Calculated properties

| compound | space group | case | functional | remark | result | expt. |
|---|---|---|---|---|---|---|
| tetragonal MgAg2TiSe4 | I-4 | - | HSE12s | - | elastic constant C13 42.51 GPa; elastic constant C33 57.04 GPa; elastic constant C44 14.73 GPa; Poisson's ratio (Hill average) 0.384; longitudinal speed of sound in a polycrystal 3.673 km/s; transverse speed of sound in a polycrystal 1.592 km/s | - |
| trigonal PbSbAsO6 | P312 | using the BaSbAsO6 cell parameters | DFT-PBEsol | - | elastic constant C13 31.34 GPa; elastic constant C33 98.90 GPa; elastic constant C44 23.26 GPa; Poisson's ratio (Hill average) 0.295; longitudinal speed of sound in a polycrystal 4.634 km/s; transverse speed of sound in a polycrystal 2.498 km/s | - |
| tetragonal Ta2Si | I4/mmm | - | DFT-HSE06 | - | elastic constant C13 122.8 GPa; elastic constant C33 459.9 GPa; elastic constant C44 85.12 GPa; Poisson's ratio (Hill average) 0.287; longitudinal speed of sound in a polycrystal 5.167 km/s; transverse speed of sound in a polycrystal 2.822 km/s | - |
| tetragonal Mg2SnS4 | I-42m | - | DFT-PBEsol | - | elastic constant C13 26.45 GPa; elastic constant C33 36.84 GPa; elastic constant C44 21.69 GPa; Poisson's ratio (Hill average) 0.313; longitudinal speed of sound in a polycrystal 3.934 km/s; transverse speed of sound in a polycrystal 2.053 km/s | - |
| rhombohedral Ca2InSbO6 | R3 | - | DFT-PBEsol | - | elastic constant C13 92.30 GPa; elastic constant C33 169.9 GPa; elastic constant C44 64.14 GPa; Poisson's ratio (Hill average) 0.305; longitudinal speed of sound in a polycrystal 6.491 km/s; transverse speed of sound in a polycrystal 3.438 km/s | - |
| NiAlAsSe | R3m | - | DFT-r2SCAN | - | elastic constant C13 51.18 GPa; elastic constant C33 97.09 GPa; elastic constant C44 9.93 GPa; Poisson's ratio (Hill average) 0.381; longitudinal speed of sound in a polycrystal 4.638 km/s; transverse speed of sound in a polycrystal 2.037 km/s | - |
| rhombohedral SrScS2 | R-3m | - | HSE12s | - | elastic constant C13 53.10 GPa; elastic constant C33 140.0 GPa; elastic constant C44 67.55 GPa; Poisson's ratio (Hill average) 0.228; longitudinal speed of sound in a polycrystal 6.245 km/s; transverse speed of sound in a polycrystal 3.708 km/s | - |
| tetragonal ZnTiGa2 | P4/mmm | - | WC | - | elastic constant C13 69.65 GPa; elastic constant C33 223.5 GPa; elastic constant C44 76.96 GPa; Poisson's ratio (Hill average) 0.230; longitudinal speed of sound in a polycrystal 5.590 km/s; transverse speed of sound in a polycrystal 3.312 km/s | - |
| tetragonal AgScSiSe4 | I-4 | - | DFT-PBEsol | - | elastic constant C13 25.46 GPa; elastic constant C33 36.69 GPa; elastic constant C44 8.59 GPa; Poisson's ratio (Hill average) 0.371; longitudinal speed of sound in a polycrystal 3.093 km/s; transverse speed of sound in a polycrystal 1.402 km/s | - |
| rhombohedral ordered Ca0.5Sr0.5S0.5Te0.5 | R3m | - | DFT-PBEsol | - | elastic constant C13 31.40 GPa; elastic constant C33 76.17 GPa; elastic constant C44 37.30 GPa; Poisson's ratio (Hill average) 0.239; longitudinal speed of sound in a polycrystal 4.512 km/s; transverse speed of sound in a polycrystal 2.641 km/s | - |
| tetragonal Sr2ZrO2S2 | I4/mmm | - | DFT-PBEsol | - | elastic constant C13 31.73 GPa; elastic constant C33 130.1 GPa; elastic constant C44 35.94 GPa; median energy of the optical transitions 6.302 eV; Poisson's ratio (Hill average) 0.244; longitudinal speed of sound in a polycrystal 6.007 km/s | - |
| rhombohedral Bi2Se2S | R3m | - | rev-vdW-DF2 | - | elastic constant C13 21.81 GPa; elastic constant C33 38.55 GPa; elastic constant C44 23.67 GPa; Poisson's ratio (Hill average) 0.244 | - |
| tetragonal PbGe4SiN8 | I-4 | - | DFT-r2SCAN | - | elastic constant C13 151.5 GPa; elastic constant C33 260.5 GPa; elastic constant C44 114.3 GPa; Poisson's ratio (Hill average) 0.303; longitudinal speed of sound in a polycrystal 6.900 km/s; transverse speed of sound in a polycrystal 3.666 km/s | - |
| Pt3Ni5 | I-4m2 | - | DFT-PBEsol | - | elastic constant C13 195.6 GPa; elastic constant C33 330.6 GPa; elastic constant C44 130.5 GPa; largest spin moment on one atom 0.770 μB; Poisson's ratio (Hill average) 0.322; longitudinal speed of sound in a polycrystal 4.987 km/s | - |
| tetragonal HfIr | P4/mmm | using the NbIr cell parameters | DFT-r2SCAN | - | elastic constant C13 250.0 GPa; elastic constant C33 437.3 GPa; elastic constant C44 67.48 GPa; Poisson's ratio (Hill average) 0.393; longitudinal speed of sound in a polycrystal 4.542 km/s; transverse speed of sound in a polycrystal 1.907 km/s | - |
| tetragonal TiZrCN | P4/mmm | - | DFT-PBEsol | - | elastic constant C13 108.0 GPa; elastic constant C33 525.3 GPa; elastic constant C44 164.7 GPa; Poisson's ratio (Hill average) 0.210; longitudinal speed of sound in a polycrystal 9.104 km/s; transverse speed of sound in a polycrystal 5.518 km/s | TiZrCN (alloy, Fm-3m): Poisson's ratio 0.21 (sound velocity) |
| tetragonal Rb2ZnSnTe4 | I-42m | - | DFT-PBEsol | - | elastic constant C13 8.42 GPa; elastic constant C33 48.28 GPa; elastic constant C44 8.03 GPa; Poisson's ratio (Hill average) 0.272; longitudinal speed of sound in a polycrystal 2.477 km/s; transverse speed of sound in a polycrystal 1.387 km/s | - |
| Mn2Co4AlSn | R-3m | - | DFT-r2SCAN | - | elastic constant C13 86.50 GPa; elastic constant C33 355.4 GPa; elastic constant C44 91.83 GPa; largest spin moment on one atom 3.191 μB; Poisson's ratio (Hill average) 0.258; longitudinal speed of sound in a polycrystal 6.164 km/s | - |
| tetragonal Pu2Pt2Ge | P4/mbm | - | DFT-PBEsol | not the ground state | elastic constant C13 111.3 GPa; elastic constant C33 164.9 GPa; elastic constant C44 46.09 GPa; largest spin moment on one atom 4.616 μB; Poisson's ratio (Hill average) 0.375; longitudinal speed of sound in a polycrystal 3.265 km/s | - |
| rhombohedral BiInF6 | R-3 | - | DFT-r2SCAN | - | elastic constant C13 18.79 GPa; elastic constant C33 54.41 GPa; elastic constant C44 29.58 GPa; longitudinal speed of sound in a polycrystal 2.490 km/s; transverse speed of sound in a polycrystal 1.583 km/s; elastic Debye temperature 203.7 K | - |
| C11b MoGe2 | - | - | DFT-PBEsol | - | elastic constant C13 89.25 GPa; elastic constant C33 367.6 GPa; elastic constant C44 153.9 GPa; Poisson's ratio (Hill average) 0.187; longitudinal speed of sound in a polycrystal 6.408 km/s; transverse speed of sound in a polycrystal 3.975 km/s | - |
| tetragonal In4MnPd5 | P4/mmm | - | DFT-PBEsol | not the ground state | elastic constant C13 132.4 GPa; elastic constant C33 159.6 GPa; elastic constant C44 65.74 GPa; largest spin moment on one atom 3.900 μB; Poisson's ratio (Hill average) 0.385; longitudinal speed of sound in a polycrystal 4.241 km/s | - |
| tetragonal Pt4Co4Ge | I4/mmm | - | DFT (LDA) | - | elastic constant C13 209.3 GPa; elastic constant C33 346.0 GPa; elastic constant C44 144.7 GPa; largest spin moment on one atom 1.546 μB; magnetocrystalline anisotropy (positive for an easy axis) 0.317 meV/atom; magnetocrystalline anisotropy per volume (positive for an easy axis) 4.026 MJ/m³ | - |
| rhombohedral ZnSe | R3m | - | optB88-vdW | - | elastic constant C13 42.62 GPa; elastic constant C33 118.6 GPa; elastic constant C44 24.30 GPa; Poisson's ratio (Hill average) 0.327; longitudinal speed of sound in a polycrystal 4.412 km/s; transverse speed of sound in a polycrystal 2.236 km/s | ZnSe (F-43m): longitudinal speed of sound 4.37 km/s, transverse speed of sound 2.46 km/s; ZnSe (sphalerite, F-43m): Poisson's ratio 0.28 (CVD material) |